## Ba2Au2Bi3 (C2/m)
r2SCAN+rVV10 results
nearest neighbours (Au–Bi): 2.98 Å
nearest neighbours (Ba–Au): 3.44 Å

## MgSbAsO6 (P-31c)
r2SCAN results
volume: 11 Å³ per atom

## C18H12Br5Fe2N6S6 (R3)
r2SCAN+rVV10 results
nearest neighbours (C–H): 1.08 Å
nearest neighbours (C–N): 1.31 Å
nearest neighbours (C–C): 1.36 Å
nearest neighbours (C–S): 1.70 Å
nearest neighbours (Fe–N): 1.94 Å
nearest neighbours (Fe–Br): 2.34 Å

## BaIn2Ga2 (I4/mmm)
r2SCAN results
unscreened plasma energy of free electrons: 4.08 eV
least unscreened plasma energy over polarisations: 2.84 eV
lowest plasmon: 11.33 eV
sunlight absorbed by an opaque piece: 38 %
daylight through a 10 nm film: 15 %
width of hyperbolic range: 0.00 eV

## Ca2CrNi3P4 (P-4m2)
r2SCAN results
magnetic moment: 0.3 μB per atom

## Ag5TeO4 (C2/m)
r2SCAN results
permittivity at 633 nm (ε1): 1.8
permittivity at 633 nm (ε2): 3.5

## Y6C3Te (P21/m)
r2SCAN results
elastic constant (C46): 0.5 GPa

## FrYZnSe3 (Cmcm)
r2SCAN+rVV10 results
electrons per atom (filled shells, Y 4d): 1.8
electrons per atom (filled shells, Zn 3d): 10
band centre from the valence band top (filled shells, Zn 3d): -6.35 eV
electrons per atom (filled shells, Se 4p): 5.0
band centre from the valence band top (filled shells, Se 4p): -1.74 eV

## Y3Ag3SnSe8 (R-3m)
r2SCAN+rVV10 results
electrons per atom (filled shells, Se 4p): 4.7
band centre from the Fermi level (filled shells, Se 4p): -2.51 eV

## La2Pd4As3P (P-4m2)
r2SCAN results
interband ε2 (3 eV): 12
interband ε2 (5 eV): 7.9

## Ba2NiRhO6 (Fm-3m)
r2SCAN+U results
electron density of states mass: 10 m_e
effective density of conduction states at 300 K: 8.3e+20 per cm³
distance to the next conduction band of its spin: 0.00 eV
hole mass: 2.3 m_e
hole density of states mass: 3.0 m_e
effective density of valence states at 300 K: 1.3e+20 per cm³

## TlNpCl5 (C2/c)
r2SCAN+U results
mean Bader charge (Tl): 0.82 e
mean Bader charge (Np): 2.35 e
mean Bader charge (Cl): -0.63 e

## Na2SrGeS4 (R3c)
HSE06 results
calculated least direct gap: 3.82 eV
calculated band gap with spin-orbit coupling: 3.82 eV
experiment: optical gap 3.8 eV (at an unstated temperature, from the absorption edge), band gap 3.8 eV (powder, optical absorption edge)

## TlCdMoF7 (Cmcm)
r2SCAN+U results
other spins edge below the valence band top: 1.58 eV
other spins edge above the conduction band bottom: 0.61 eV

## Ga4As3N (P-43m)
r2SCAN results
interband ε2 (3 eV): 5.2
interband ε2 (5 eV): 18

## Pt2NbAl (P4/mmm)
r2SCAN results
nearest neighbours (Pt–Al): 2.61 Å
nearest neighbours (Nb–Nb): 2.87 Å

## Rh2MnSi (P4/mmm)
r2SCAN results
plasma frequency: 3.31 eV
rms Fermi velocity: 4.11 ×10⁵ m/s
resistivity times mean free path: 20.8 ×10⁻¹⁶ Ω m²
lowest plasma frequency: 2.80 eV
highest plasma frequency: 4.14 eV
resistivity times mean free path along best axis: 13.2 ×10⁻¹⁶ Ω m²

## Gd3ZnAlS7 (P63)
r2SCAN results
mean Bader basin volume (Gd): 16.8 Å³
mean Bader basin volume (Zn): 12.5 Å³
mean Bader basin volume (Al): 5.0 Å³
mean Bader basin volume (S): 27.1 Å³

## MgSnN2 (I-42d)
r2SCAN results
elastic constant (C11): 176 GPa
elastic constant (C12): 106 GPa
elastic constant (C13): 114 GPa
elastic constant (C33): 183 GPa
elastic constant (C44): 103 GPa
elastic constant (C66): 95.3 GPa

## Tm2Fe3Si5 (P4/mnc)
r2SCAN results
net moment without 4f moments: 0.00 μB per formula unit

## BaLaInO4 (Pca21)
r2SCAN results
mean Bader basin volume (Ba): 23.6 Å³
mean Bader basin volume (La): 20.1 Å³
mean Bader basin volume (In): 11.4 Å³
mean Bader basin volume (O): 14.9 Å³

## L21 YbPd2Sn
r2SCAN results
sizes of spin moments (with spin-orbit coupling, Yb): 0.29 μB
net spin moment (with spin-orbit coupling): 0.28 μB per formula unit

## ZnFe2(PO4)2 (C2/c)
r2SCAN+U shifted to the HSE06 gap results
refractive index at long wavelengths: 1.76
electronic permittivity: 3.11
refractive index at 589 nm: 1.79
birefringence at long wavelengths: 0.005
birefringence at 589 nm: 0.007
Abbe number: 46

## Ba6Te3SeS2 (C2/m)
r2SCAN+rVV10 results
formation energy: -2.2 eV per atom

## LaAgO3 (R-3c)
r2SCAN results
field gradient Vzz (O): 13.5 ×10²¹ V/m²
field gradient's asymmetry (O): 0.04
quadrupole coupling size (O): 8.37 MHz
highest NQR line (O): 2.51 MHz

## Ca2Zn3Sn6 (Cmcm)
r2SCAN results
mean Bader basin volume (Ca): 15.2 Å³
mean Bader basin volume (Zn): 18.9 Å³
mean Bader basin volume (Sn): 30.5 Å³

## Sc2Se (Pnma)
r2SCAN results
resistivity times mean free path along worst axis: 32.1 ×10⁻¹⁶ Ω m²
spin polarisation of current: 6 %

## AgZnScF6 (P-31c)
r2SCAN results
elastic constant (C11): 106 GPa
elastic constant (C12): 68.7 GPa
elastic constant (C13): 38.3 GPa
elastic constant (C33): 42.5 GPa
elastic constant (C44): 13.1 GPa
elastic constant (C15): 5.2 GPa

## Cs3KS4 (Immm)
r2SCAN+rVV10 results
nearest neighbours (S–S): 2.11 Å
nearest neighbours (K–S): 3.06 Å
nearest neighbours (Cs–S): 3.46 Å

## Na2PuAlH8 (P2/m)
r2SCAN results
magnetic moment: 0.0 μB per atom

## CuAuGa4 (P4/mmm)
r2SCAN results
mean Bader basin volume (Cu): 14.9 Å³
mean Bader basin volume (Au): 24.2 Å³
mean Bader basin volume (Ga): 16.2 Å³

## Fe3Pt12Ga (P4/mmm)
r2SCAN results
largest spin moment within a sphere: 3.62 μB